Computed values

Compound; Symmetry; Case; Functional; Remark; Result; expt.
PtTe; R-3m; -; GGA-PBE; -; volume 23.7 A^3/atom; volume = 22.65 Å³/atom (diffraction)
FePtGa2; P4/mmm; (110) surface plane, 6.3 Å thin film; LDA; doubtful; workfunction 5.21 eV; -
GaB3Sb4; P-43m; -; GGA-PBEsol; doubtful: the k-mesh, or the interpolation on it, may be too coarse; "theoretical Vickers hardness (Hv, empirical model) 7.767 GPa; longitudinal sound speed in the polycrystalline material 5.085 km/s; polycrystalline transverse sound velocity 2.925 km/s; Debye temperature from elastic constants 354.3 K"; -
Sb4PO4Cl; C2/m; -; MACE-MPA-0 (machine-learned potential); -; volume 19.0 A^3/atom; -
TiCu2; -; film, in (001) orientation,, about 9 Å thick, orientation given in the ordered crystal's axes, with cobalt in place of the outermost copper; optB88-vdW; -; "DOS within ~0.2 eV of EF 0.973 states/eV per atom; spin polarization near the Fermi level -30.48 %; max. atomic spin moment ms 0.622 μ_B"; -
HfPtSe2Te2; P3m1; neutral Pt vacancy, 24-atom cell; LDA; -; DOS within ~0.4 eV of EF 0.471 states/eV per atom; -
GaAl5N6; P3m1; neutral Al-on-Ga antisite, 48-atom cell, from the pure elements; GGA-PBE; doubtful: it includes the strain energy of another functional's geometry; formation energy E_f -2.05 eV; -
HfZrS2Se2; P3m1; Br substituting for Se (next to 3 Hf), 1 in 8; HSEsol; doubtful; "net spin magnetisation per cell 0.499 μ_B; max. atomic spin moment ms 0.057 μ_B"; -
Nb (niobium); -; (111) surface plane, 8.5 Å thin film; GGA-PBEsol; -; workfunction 3.84 eV; work function = 4.36 eV (bcc, single crystal, (111) face)
gamma-indium monoselenide; -; freestanding sheet, layer count 2; rev-vdW-DF2; -; ionization potential 5.81 eV; -
CsSi (cesium monosilicide); Cmcm; (001) surface plane, 5.8 Å thin film; GGA-PBEsol; -; workfunction 2.57 eV; -
2H-AuAlO2; -; (11-20) surface plane, 7.3 Å thin film; GGA-PBE; -; surface energy 1.17 J/m^2; -
PtPdSi; C2/m; (100) surface, 9.8 Å film; r²SCAN; -; workfunction 4.72 eV; -
MoN; P63/mmc; (10-10) surface, 12.3 Å film; GGA-PBE; doubtful: it includes the strain energy of another functional's geometry; surface energy 2.10 J/m^2; -
ZnO (zinc oxide); -; (10-10) surface plane, 14.2 Å thin film; Tersoff (force field); -; surface energy 0.59 J/m^2; -
gamma-titanium aluminide; P4/mmm; In_Al defect, 1/16 substitution; PET-MAD-S 1.6 (machine-learned potential); -; substitution energy 0.48 eV; -
Co4GeSi3; R3; In_Ge defect, 1/4 substitution; r²SCAN; doubtful: it includes the strain energy of another functional's geometry; substitution energy 1.49 eV; -
In3AsSb2; I-4m2; -; HSE03; -; calculated electronic band gap 0.00 eV; -
RbLi2H3; P-3m1; Mg_Li defect, 1/8 substitution; GGA-PBEsol; doubtful: it includes the strain energy of another functional's geometry; substitution energy 0.83 eV; -
CsRb3H4; Pm-3m; -; GGA-PBEsol; -; static dielectric constant ε0 9.7; -
NbWMo; Fmm2; -; LDA; -; volume 15.8 A^3/atom; -
Ge4SSeTe2; Pm; neutral Va_Te defect (site 1 of 2), 32 atoms per supercell, pure elements as reference; rVV10; -; formation energy E_f 1.77 eV; -
C; P43212; -; r²SCAN; -; volume 5.6 A^3/atom; C (Fd-3m): volume = 5.67 Å³/atom (diffraction)
rutile vanadium dioxide; P4_2/mnm; (100) surface plane, 6.9 Å thin film; GGA-PBE; -; "DOS within ~0.2 eV of EF 0.415 states/eV per atom; spin polarization near the Fermi level 95.46 %; max. atomic spin moment ms 1.486 μ_B"; -